First-principles data

DFT (r2SCAN) predicts that tetragonal FeAs2 (space group I4/mcm, #140) has a mean atomic volume of 14.3 Å^3/atom. As measured, FeAs2 (Pnnm) has a volume of 15.24 Å³/atom (diffraction).
DFT (r2SCAN) predicts that tetragonal CuInAsO4 (space group I-4, #82) (remark: without LO-TO splitting) has a highest Γ-point phonon frequency of 744 cm-1.
DFT (r2SCAN) predicts that trigonal ordered Sn0.5Ge0.5 (space group P3m1, #156) (at 4.5 GPa) has an electronic DOS in a window of about ±0.2 eV centered on the Fermi energy of 0.117 states/eV per atom.
hybrid DFT (HSE06) predicts that VO2F (space group Imma) (on the lattice of TaO2F) has a theoretical direct band gap of 1.115 eV.